rVV10 run on C₁₀H₁₂As₂O₄ (No. 2) finished: frequency of the lowest Γ-point optical mode (negative values denote imaginary frequencies) = 50.14 cm⁻¹
DFT-PBEsol run on Co₂GaHf (No. 221) finished: density = 11.43 g/cm³, mean nearest-neighbour distance = 2.543 Å, a = 5.970 Å
AM05 run on V2C (P-3m1), on the lattice of Ta2C finished: frequency of the lowest Γ-point optical mode (negative values denote imaginary frequencies) = 166.9 cm⁻¹
AM05 run on GeNb₂Ni₂Si₃ (No. 99) finished: V/N = 13.4 Å³ per atom
rSCAN run on InNi₂ (No. 63) (remark: doubtful: it includes the strain energy of another functional's geometry) finished: E_f = -0.04 eV per atom
vdW-DF2 run on Al₃Cu₃Rh (No. 160) finished: density of states within about 0.2 eV of the Fermi energy = 0.440 states/eV per atom
DFT-PBEsol run on AlO₃Ti (No. 148) finished: E_f = -2.95 eV per atom
DFT-HSE06 run on Hg₂Pb₃S₄Te (No. 44) finished: E_f = -0.25 eV per atom
DFT-HSE06 run on Fe3As2O8 (P-1), -1% biaxial strain in the (001) plane finished: calculated energy gap = 2.39 eV
DFT-PBEsol run on Mn2Ga5 (P4/mbm) finished: density of states within about 0.4 eV of the Fermi energy = 0.454 states/eV per atom, spin polarisation of the electronic states near the Fermi level = -21.37 %, max. atomic spin moment m_s = 2.077 Bohr magnetons; vs experiment: ordered moment = 1.777 μB (for Mn, neutron diffraction)
DFT-PBEsol run on CaO₆PPd (No. 149), biaxially strained by -2.4% in the (0001) plane finished: E(ε) − E(0) = 14.64 meV atom⁻¹, mean in-plane stress σ_∥ (positive = tensile) = -8.736 GPa
DFT-HSE06 run on La₂NaO₆Ta (No. 14) finished: V/N = 13.9 Å³ per atom